Computed values

[PET-OMAD-S (machine-learned potential)] Cs2AuSbCl6 [P4/mmm], at 1 GPa: cell volume per atom = 29.1 Å³/atom
[r²SCAN] TaVO5 [P2/m], at 10 GPa: cell volume per atom = 11.6 Å³/atom [experiment: TaVO5 (Pnma) at ambient pressure: volume = 16.19 Å³/atom (diffraction)]